Simulation summary

With r²SCAN, we obtain for PbS in P2₁/m a mean atomic volume of 41.4 Å3/atom. In the lab, PbS (Fm-3m) shows a volume of 26.15 Å³/atom (diffraction).

Calculations on Ga₂MnNaO₅ in C2/m with r2SCAN+U yield a mean atomic volume of 11.0 Å3/atom.

With r²SCAN, we obtain for BaNiP₂ in Cmcm an E_f of -0.75 eV atom⁻¹.

With r²SCAN, we obtain for BCuPt₃ in R3̄c a magnetic moment of 0.00 μ_B/atom.

With r²SCAN, we obtain for NiPtZr₄ in I422 a mean atomic volume of 19.4 Å3/atom.

With HSE06+D3, we obtain for Br₆GeK₂ in Fm3̄m an E_f of -1.21 eV atom⁻¹.

Calculations on Ge₂HfMn₂ in I4/mmm with r²SCAN yield a mean atomic volume of 15.4 Å3/atom.

Calculations on MnO₆Sr₂Ti in P4/mmm with r2SCAN+U yield an E_f of -3.00 eV atom⁻¹.

Calculations on ZrTcSi in Pnma with r²SCAN yield a calculated density of 7.42 g/cm³, an energy above the convex hull of competing phases of 144 meV/atom, an E_coh per atom of 6.34 eV atom⁻¹ and a density of states at the Fermi level of 0.58 per eV per atom.

With r2SCAN+rVV10, we obtain for F₂O₂U in R3̄m a calculated density of 6.67 g/cm³, an energy above the convex hull of competing phases of -97 meV/atom and an E_coh per atom of 6.16 eV atom⁻¹. Experiment gives it a density of 6.37 g/cm³ (calculated from X-ray cell, X-ray diffraction).

Calculations on KNbO3 in R-3 with HSE yield a theoretical minimum direct band gap of 5.59 eV.

Calculations on AuF₃ in Cmcm with r2SCAN+rVV10 yield an E_f of -0.93 eV atom⁻¹. Experiment gives AuF3 (hexagonal, P6122) a formation enthalpy of -364 kJ/mol, or -0.943 eV/atom.

With GGA-PBEsol, we obtain for CuGa₂Rh₃ in P3̄m1 an E_f of -0.53 eV atom⁻¹.

Calculations on Pt₂ScSi in P6₃/mmc with r²SCAN yield a magnetic moment of 0.00 μ_B/atom.

With r²SCAN, we obtain for Ag₃S₄Sb in R3c an E_f of -0.16 eV atom⁻¹.

Calculations on B₂Ir₆TaZr in Fm3̄m with r²SCAN yield a mean atomic volume of 14.1 Å3/atom.